How well do first-principles methods describe C8H4K2O4 (P21/c)?

### Volume
| source | value | notes |
|---|---|---|
| lab | 12.28 Å³/atom | 293 K, diffraction |
| r2SCAN+rVV10 | 11.71 Å³/atom | calculated |